First-principles data

orthorhombic Al$_{3}$BP$_{2}$As$_{2}$ (Pmm2)
functional: DFT-LDA
volume per atom: 18.7 Å3/atom

KNaFeF4 (I4mm), at 12 GPa
functional: GGA-PBEsol
volume per atom: 12.4 Å3/atom

NaCl-type SnS
functional: SevenNet-l3i5 (machine-learned potential)
volume per atom: 25.0 Å3/atom
measured: volume = 24.39 Å³/atom (diffraction)

hexagonal ZrCl$_{3}$ (zirconium chloride) (P6$_{3}$/mcm), +1.5% [1$\bar{1}$00] uniaxial strain
functional: DFT-LDA
volume per atom: 24.1 Å3/atom
measured: unstrained ZrCl3 (C2/m): volume = 40.84 Å³/atom (diffraction)

V4Mn2Ni3O18 (P-1)
functional: PBE+U
volume per atom: 11.3 Å3/atom

Sr2HfMnO6 (P4/mmm)
functional: PET-OMat-S (machine-learned potential)
remark: not the ground state
volume per atom: 13.1 Å3/atom

HfNi5 (F-43m)
functional: SevenNet-0 (machine-learned potential)
volume per atom: 12.3 Å3/atom

thortveitite (Sc$_{2}$Si$_{2}$O$_{7}$), (001) in-plane biaxial strain of +3%
functional: PET-MAD-S 1.6 (machine-learned potential)
volume per atom: 11.9 Å3/atom
measured: unstrained Sc2Si2O7 (C2/m): volume = 11.47 Å³/atom (diffraction)